Calculated properties

PBEsol+U gives 3R-CuLaO2 a calculated energy gap of 3.01 eV. r2SCAN+rVV10 gives molybdenum(VI) oxide-II (#11) an average volume per atom of 12.3 Å³/atom. Measurements on MoO3 (Pnma) find a volume of 12.69 Å³/atom (diffraction). PET-OMat-S (machine-learned potential) gives PbCd2GeAs4 (#82) a c44 of 27.32 GPa, a Poisson's ratio (Voigt–Reuss–Hill average) of 0.310, a polycrystalline P-wave velocity of 3.489 km s⁻¹, a polycrystalline shear wave velocity of 1.832 km s⁻¹ and a ΘD (elastic) of 199.1 K. PBEsol gives a two-dimensional crystal of ordered SnS1.5Se0.5 (on the lattice of W2S3Se) an electronic DOS in a window of about ±0.2 eV centered on the Fermi energy of 0.250 states/eV per atom. PET-OMat-S (machine-learned potential) gives InPt (Pm-3m) a polycrystalline P-wave velocity of 3.446 km s⁻¹, a polycrystalline shear wave velocity of 1.371 km s⁻¹ and a ΘD (elastic) of 175.6 K. PBEsol gives Pd4SiGe3 (Pm) a heat of formation of -0.53 eV atom⁻¹. PBEsol predicts that TaNbP2 (Pmm2) (-2% biaxial strain in the (001) plane) has a lattice constant a of 3.250 angstrom, a b lattice parameter of 3.250 angstrom, a unit-cell edge length c of 11.52 angstrom, a volumetric mass density of 9.168 g/cm^3, an avg. NN distance rNN of 2.496 angstrom and a minimum first-shell distance around P of 2.493 angstrom. PBE0 gives Al2NP (#156) (at 15 GPa) a calculated minimum vertical band gap of 1.110 eV.